| Formula | Space group | System | Functional | Computed lowest direct bandgap [eV] | measured |
|---|---|---|---|---|---|
| AlGaN2 | P-4m2, no. 115 | - | PBEsol | 2.684 | - |
| Sc4InN5 | Immm, no. 71 | (010) face, 6.8 Å film | HSE06 | 1.939 | - |
| SrF2 | - | thin (111)-oriented layer, about 10 Å thick, with Cl for the outermost F | HSE06 | 6.918 | - |
| LiOH | P4/nmm | sheet, 3 layers | LDA | 3.849 | - |
| Ge2BiSbTe5 | Cm, no. 8 | - | HSE06 | 0.387 | - |
| Al3PAs2 | Imm2, no. 44 | (010) face, 12.0 Å film | HSE06@PBE | 2.252 | - |
| CdHgTe2 | P3m1, no. 156 | (11-20) face, 6.9 Å film | rSCAN | 1.690 | - |
| Hg3Zn2Se2Te3 | R3m | (11-20) surface, 6.7 Å film | PBE | 0.982 | - |
| InGaAlN3 | Cm | (010) surface, 9.8 Å film | HSE06@PBE | 2.346 | - |
| WMoS3Se | Cm, no. 8 | - | HSE06@PBE | 1.938 | - |
| CdI2-type GeI2 | P-3m1 | sheet, 4 layers | rev-vdW-DF2 | 2.062 | bulk GeI2 (P-3m1): band gap 2.59 eV (optical measurement) |
| Ge2Si | Cmcm, no. 63 | (001) face, 6.6 Å film, hydrogen-capped | HSE06@PBE | 1.382 | - |
| B2NP | P3m1, no. 156 | (11-20) face, 4.3 Å film | HSE06@PBE | 1.581 | - |
| rock-salt NaCl | Fm-3m, no. 225 | (001) face, 11.2 Å film | r2SCAN | 5.949 | bulk NaCl (Fm-3m): band gap 8.97 eV |
| In2AlNP2 | P3m1 | (11-20) surface, 5.8 Å film | HSE06 | 1.635 | - |
| In2Sb2Se3Te3 | Cm | sheet, 2 layers | PBE+D3(BJ) | 0.505 | - |
| Ag4BrClI2 | I4mm, no. 107 | two-dimensional structure, 1 layer | rVV10 | 1.708 | - |
| GaAs | - | (110) film, about 10 Å thick | HSE06@PBE | 1.504 | - |
| TlVO3 | Pbcm | - | r2SCANh | 3.835 | - |
| wurtzite ZnO | P63mc, no. 186 | (10-10) face, 8.5 Å film | PBE | 1.022 | bulk ZnO (P63mc): band gap 3.2 eV (300 K) |
| ScHgGaO4 | R3m, no. 160 | - | PBEsol | 0.942 | - |
| TaNbO5 | P21/m, no. 11 | (010) face, 7.7 Å film | r2SCAN | 3.287 | - |
| Sn2SSe | R-3m, no. 166 | (11-20) face, 4.1 Å film | optB86b-vdW | 1.438 | - |
| SnGe5 | C2/m | (110) surface, 7.9 Å film, hydrogen-capped | HSEsol | 1.927 | - |